DFT results

Pd6As2Se11 in P1 was studied in r2SCAN, where its ΔH_f equals -0.29 eV/atom.

Within r2SCAN, RbCoS2 in I-4m2 is found to have a volumetric mass density of 3.75 g/cm³, an atomisation energy per atom of 3.60 eV/atom and a DOS at the Fermi level of 0.61 per eV per atom.

Cu2SiTe3 in C2 was studied in r2SCAN, where its net spin moment equals 0.00 μB/atom.

Ti3NH4 in R-3m was studied in r2SCAN, where its ΔH_f equals -0.92 eV/atom.

Within r2SCAN+rVV10, Hf5CuTe2 in I4/mcm is found to have a volumetric mass density of 12.57 g/cm³, a formation energy with respect to competing phases of 65 meV per atom, an atomisation energy per atom of 5.76 eV/atom and a DOS at the Fermi level of 0.41 per eV per atom.

RbCd2Bi2 in I4/mmm was studied in r2SCAN, where its volume equals 33.9 A^3/atom.

Within r2SCAN, Y2NiN2 in I4/mmm is found to have a ΔH_f of -1.48 eV/atom.

Mg2Sn in P-62m was studied in PBE, where its volumetric mass density equals 3.88 g/cm³, its atomisation energy per atom equals 2.17 eV/atom and its DOS at the Fermi level equals 0.37 per eV per atom. Experiment gives Mg2Sn (antifluorite, Fm-3m) a density of 3.57 g/cm³.

Within r2SCAN+U, Li3V5O8 in P2 is found to have a net spin moment of 0.00 μB/atom.

TiNi3Si2 in P6/mmm was studied in r2SCAN, where its theoretical band-gap energy equals 0.00 eV.

Ba3NbN3 in P6_3/m was studied in r2SCAN, where its volume equals 24.6 A^3/atom.

LaPtGe3 in I4mm was studied in r2SCAN, where its net spin moment equals 0.00 μB/atom.

NiS2 in P21/c (no spin) was studied in r2SCAN+rVV10, where its ΔH_f equals -0.35 eV/atom. In the lab, NiS2 (phase not stated) shows a formation enthalpy of -140 kJ/mol (298 K, from rhombic sulfur).

Within DD-r2SCANH, Na7(CO3)2F3 in P-6 is found to have a DD-r2SCANH minimum direct gap minus fundamental gap of 0.13 eV.

Within a learned potential, on a structure that the potential relaxed and DFT didn't, Cs8Ni5F26 in I4/m is found to have a MLIP-relaxed volume (no DFT relaxation) of 23.34 A^3/atom, a MLIP formation energy (MLIP-relaxed structure, no DFT relaxation) of -2.266 eV/atom and an energy relative to competing phases from a machine-learning potential, on a geometry optimized with the potential but not with DFT of 94 meV per atom.

Mg2AlCr3O8 in R-3m was studied in r2SCAN, where its largest local moment equals 2.41 Bohr magnetons, its magnetization equals 0.00 T and its magnetic energy difference ΔE = E_other − E_FM (lowest-energy other order) equals -30 meV per magnetic atom.

Within r2SCAN, Cr2S3 in Pbcn is found to have a volumetric mass density of 4.00 g/cm³ and an atomisation energy per atom of 4.17 eV/atom. In the lab, Cr2S3 (phase not stated) shows a density of 3.77 g/cm³ (292 K) and a cohesive energy of 4.05 eV per atom (heats of formation).

Na6CuPd2O6 in Immm was studied in r2SCAN, where its formation energy with respect to competing phases equals -1 meV per atom.

Within r2SCAN+rVV10, RbCu2I3 in Cmcm is found to have a volumetric mass density of 4.97 g/cm³, a formation energy with respect to competing phases of 12 meV per atom and an atomisation energy per atom of 2.93 eV/atom.

Within r2SCAN+rVV10, Li2MnI6 in R-3 is found to have a ΔH_f of -0.83 eV/atom.

Within r2SCAN+rVV10, CdNiF6 in R-3 is found to have a volume of 13.7 A^3/atom.

Within r2SCAN+U, CsCr4O8 in I4/m is found to have a volumetric mass density of 5.30 g/cm³, a formation energy with respect to competing phases of 70 meV per atom and a DOS at the Fermi level of 0.17 per eV per atom.

HfNiSi in Pnma was studied in r2SCAN, where its modulus of rigidity (G) equals 114.9 GPa and its Young modulus equals 285 GPa.

Ca2Ir2Pt7B5 in Cm was studied in r2SCAN, where its volumetric mass density equals 13.14 g/cm³, its formation energy with respect to competing phases equals 23 meV per atom, its atomisation energy per atom equals 6.15 eV/atom and its DOS at the Fermi level equals 0.31 per eV per atom.

L12 CoNi3 in Pm-3m was studied in r2SCAN, where its largest local moment equals 1.95 Bohr magnetons, its magnetization equals 1.12 T and its absolute DOS spin polarization at E_F equals 77 %. Measurements on CoNi3 (alloy, Fm-3m) find an ordered moment of 1.9 μB (for Co, neutron diffuse scattering) and a saturation moment per atom of 0.9625 μB (magnetic induction).

Within r2SCAN, Ba3AsTe in Fddd is found to have a ΔH_f of -1.49 eV/atom.

Within PBE, HfTa2B4 in Immm is found to have a ΔH_f of -0.89 eV/atom.

Na3Li5F8 in F222 was studied in r2SCAN, where its net spin moment equals 0.00 μB/atom.

Y2O2(CO3) in Cmcm was studied in r2SCAN, where its ΔH_f equals -3.06 eV/atom.

Within r2SCAN, corundum-type Mg4Ta2O9 is found to have a volumetric mass density of 6.20 g/cm³ and an atomisation energy per atom of 6.32 eV/atom.

La3Os2O10 in C2/m was studied in r2SCAN, where its theoretical band-gap energy equals 0.16 eV.

Within r2SCAN+rVV10, K2NaScBi2 in Ibam is found to have a volume of 35.7 A^3/atom.